Computed values

| Crystal | Symmetry | Functional | Result | measured |
|---|---|---|---|---|
| Ba2YCu2F11 | P32 | HSE | computed least direct gap 4.91 eV | - |
| lithium tantalum oxide (Li3TaO4) | C2/m, no. 12 | HSE | computed least direct gap 4.28 eV; computed band gap with spin-orbit coupling 4.21 eV; computed least direct gap with spin-orbit coupling 4.28 eV | Li3TaO4 (alloy, Fm-3m): smallest direct gap = 4.95 eV (diffuse reflectance), band gap = 4.65 eV |
| AcH2F | P63/mmc, no. 194 | HSE | computed least direct gap 3.82 eV; computed band gap with spin-orbit coupling 3.32 eV; computed least direct gap with spin-orbit coupling 3.81 eV | - |
| manganese chromium oxide (MnCrO4) | Cmcm, no. 63 | HSE | computed least direct gap 1.41 eV | - |
| rubidium lithium neptunium sulfide (RbLiNp2S4) | Cmcm, no. 63 | HSE | computed least direct gap 1.24 eV | - |
| Y2NiPtO6 | P21/c | HSE | computed least direct gap 3.65 eV; computed band gap with spin-orbit coupling 3.47 eV | - |
| cesium technetium selenide (Cs4Tc6Se13) | C2/c, no. 15 | HSE | computed least direct gap 1.58 eV; computed band gap with spin-orbit coupling 1.56 eV | - |
| cesium actinium tantalum oxide (Cs3AcTa2O8) | P-3m1, no. 164 | HSE | computed least direct gap 5.84 eV; computed band gap with spin-orbit coupling 5.79 eV; computed least direct gap with spin-orbit coupling 5.82 eV | - |